Simulation summary

With r2SCAN+D3(BJ)-ATM, we obtain for YBS<sub>3</sub> [#12] a calculated smallest direct gap of 2.068 eV. Calculations on SrAlAuS<sub>3</sub> [#63] with HSE06 yield a calculated smallest direct gap of 2.397 eV. With mBJ, we obtain for NaHS [Cmcm] a calculated smallest direct gap of 5.188 eV. With HSE06, we obtain for AgCuIn2Te4 [I-42m] (-1% biaxial strain in the (001) plane) a calculated smallest direct gap of 0.742 eV, an energy relative to the unstrained cell of 1.074 meV/atom and a mean in-plane stress, positive in tension of -0.541 GPa. With LDA, we obtain for BiPO<sub>4</sub> (bismuth phosphate) [#88] (on the lattice of BiVO4) a calculated smallest direct gap of 3.362 eV. With r2SCANh, we obtain for AgCdVSO<sub>3</sub> [#1] a calculated smallest direct gap of 3.090 eV. Calculations on Na<sub>2</sub>Mg<sub>2</sub>PBi [#99] with r2SCAN yield a calculated smallest direct gap of 0.966 eV. Calculations on MgCu2GeSe4 [I-42m] (-1.5% uniaxial strain along [001]) with PBEsol (remark: doubtful: the gap is so narrow that the bands may be crossed or inverted) yield a calculated smallest direct gap of 0.130 eV. With HSEsol, we obtain for YAuSe<sub>2</sub> [#166] a calculated smallest direct gap of 3.119 eV. With r2SCAN+SOC, we obtain for Sr<sub>4</sub>SiGeO<sub>8</sub> [#22] (+0.75% shear strain between [100] and [001]) a calculated smallest direct gap of 4.436 eV. Calculations on BaPb<sub>3</sub>O<sub>4</sub> [#107] (-0.75% uniaxial strain along [100]) with r2SCAN yield a calculated smallest direct gap of 2.673 eV. Calculations on BaAg<sub>2</sub>GeS<sub>2</sub>Te<sub>2</sub> [#5] with HISS+SOC yield a calculated smallest direct gap of 1.573 eV and a hole mass (harmonic mean over directions) of 0.461 m_e. With HSEsol, we obtain for monoclinic aluminum niobate a calculated smallest direct gap of 5.308 eV. With HSE06, we obtain for PbCd₃TeSSe₂ [#8] (in the PbZn₃TeSSe₂ lattice) (remark: doubtful: a control may not isolate what it is meant to, or may not be quite as described) a calculated smallest direct gap of 2.442 eV. Calculations on Cs3RbNa2Sb2 [P3m1] with PBEsol yield a calculated smallest direct gap of 0.497 eV. Calculations on Cs4TlBr5 [I4] (+0.5% biaxial strain in the (001) plane) with PBEsol yield a calculated smallest direct gap of 3.857 eV. With TASK, we obtain for Cd<sub>3</sub>MgSTe<sub>3</sub> [#156] a calculated smallest direct gap of 1.832 eV. With HSE06, we obtain for NaIn<sub>2</sub>GaI<sub>4</sub> [#10] a calculated smallest direct gap of 1.920 eV. Calculations on LuScV<sub>2</sub>O<sub>8</sub> [#82] with r2SCAN yield a calculated smallest direct gap of 2.845 eV. Calculations on YTlSnI<sub>6</sub> [#149] (on the lattice of YTlGeI6) with HSE06 yield a calculated smallest direct gap of 3.428 eV. Calculations on r-boron monosulfide [#166] with r2SCAN+D4 yield a calculated smallest direct gap of 3.419 eV. Calculations on α-quartz silica with EV93 yield a calculated smallest direct gap of 6.643 eV. Experiment gives SiO2 (P42/mnm) an optical gap of 8.75 eV (single crystal, 290 K, optical absorption threshold). With r2SCAN0, we obtain for LiInO<sub>2</sub> (lithium indium oxide) [#160] a calculated smallest direct gap of 4.823 eV. With r2SCAN, we obtain for CaIn<sub>2</sub>O<sub>4</sub> (calcium indate) [#11] a calculated smallest direct gap of 2.816 eV. When CaIn2O4 (Pnma) is measured, the band gap is 3.2 eV (powder, approximate, RuO2-loaded photocatalyst). Calculations on KSrP [#216] with RS-DDH yield a calculated smallest direct gap of 2.535 eV. With r2SCANh, we obtain for BN (boron nitride) [#187] (-3% uniaxial strain along [1-100]) a calculated smallest direct gap of 5.873 eV. Measurements on BN (hexagonal (layered), P63/mmc) find a smallest direct gap of 6.42 eV (film, 300 K, photocurrent excitation spectroscopy). With AM05, we obtain for SrLu<sub>2</sub>S<sub>2</sub>H<sub>4</sub> [#139] (-0.5% uniaxial strain along [100]) (remark: doubtful: the gap is so narrow that the bands may be crossed or inverted) a calculated smallest direct gap of 1.661 eV. Calculations on Al2GeTe [I-42d] (+2.25% shear strain between [100] and [001]) with r2SCAN yield a calculated smallest direct gap of 1.322 eV. With GAM, we obtain for Pb<sub>4</sub>STe<sub>3</sub> [#160] a calculated smallest direct gap of 1.036 eV. With DD-RSH-CAM, we obtain for YLiO<sub>2</sub> [#166] a calculated smallest direct gap of 6.581 eV and a median energy of the optical transitions of 12.20 eV. With r2SCAN+rVV10, we obtain for SnSb2S2Te2 [R3m] (remark: doubtful: the gap is so narrow that the bands may be crossed or inverted) a calculated smallest direct gap of 0.123 eV. With PBEsol, we obtain for BaAuF5 [P-1] (remark: doubtful) a calculated smallest direct gap of 1.722 eV.